Simulation summary

Experiment gives GeO2 (P42/mnm) a static permittivity of 14.5 (single crystal, in the basal plane, infrared reflectance). We ran PBEsol on alpha-quartz GeO2 in P3221 and found that its static k value is 6.4.